Simulation summary

With optPBE-vdW, we obtain for a Pt substitutional on Ru in RuNi3Al4 (space group Cmmm) (on 1 of 4 sublattice sites) a substitution energy of -0.4 eV. Calculations on an Au substitutional on Cd in cadmium diphosphide (CdP2) (space group Pna21) (on 1 of 8 sublattice sites) with DFT-PBEsol yield a theoretical width of the largest electronic gap close to E_F of 1.253 eV and a theoretical E_gap (HOMO-LUMO) of 0.000 eV. As measured, undoped CdP2 (P43212) has a band gap of 2.02 eV (single crystal, 293 K). With hybrid DFT (HSE06), we obtain for SrTaNO2 (space group I4cm) a stiffness matrix element C44 of 112.8 GPa, a VRH Poisson's ratio of 0.207, a longitudinal sound speed in the polycrystalline material of 5.944 km s⁻¹, a transverse elastic wave velocity in the polycrystal of 3.612 km s⁻¹ and a Debye characteristic temperature from elastic data of 503.3 K. Calculations on an As substitutional on P in Ca3BPO3 (space group P63/mmc) (on 1 of 6 sublattice sites) with hybrid DFT (HSE06) yield a theoretical width of the largest electronic gap close to E_F of 3.247 eV and a theoretical E_gap (HOMO-LUMO) of 3.247 eV. Calculations on Cd substituting for Zn (site 1 of 4) in MgZn7O8 (space group C2/m) (1 in 21) with r²SCAN+rVV10 yield a substitution energy of 1.1 eV. Calculations on SrMoO4 (space group I41/amd) with DFT-PBEsol yield a formation energy per atom of -2.6 eV/atom. Experimentally, SrMoO4 (I41/a) has a formation enthalpy of -1561.1 kJ/mol (298 K). Calculations on a Na substitutional on Sr in LiSr3IrO6 (space group R-3c) (on 1 of 12 sublattice sites) with DFT (r2SCAN) yield a M_tot per cell of 9 Bohr magnetons and a maximum spin magnetic moment on a single atom of 1.091 Bohr magnetons. With DFT-PBEsol, we obtain for the (111) surface of UAl3 (space group Pm-3m) (12.2 Å film) (remark: not the ground state; doubtful) a DOS within ~0.2 eV of E_F of 1.917 states/eV per atom, a spin polarisation in the vicinity of the Fermi level of 20.98 % and a maximum spin magnetic moment on a single atom of 2.194 Bohr magnetons. Calculations on Ru2PtGa3(100) surface (space group Cmmm) (8.4-Å-thick slab) with EV93 yield a WF of 4.2 eV. Calculations on a Pt substitutional on Rh in Ba2RuRhGe2 (space group P-4m2) (on 1 of 4 sublattice sites) with SG4 yield a DOS within ~0.4 eV of E_F of 0.599 states/eV per atom. Calculations on Ga7PAs2Sb4 (space group Imm2) with hybrid DFT (HSE06) yield a theoretical width of the largest electronic gap close to E_F of 0.811 eV and a theoretical E_gap (HOMO-LUMO) of 0.811 eV. With PET-OMat-S (machine-learned potential), we obtain for V3Mo2Pd (space group P4/mmm) a Voigt–Reuss–Hill shear modulus of 58.68 GPa, an isotropic Young's modulus in the Voigt–Reuss–Hill (VRH) scheme of 160.2 GPa, a stiffness matrix element C11 of 311.1 GPa, a stiffness matrix element C12 of 157.6 GPa, a stiffness matrix element C13 of 135.5 GPa and a stiffness matrix element C33 of 297.1 GPa.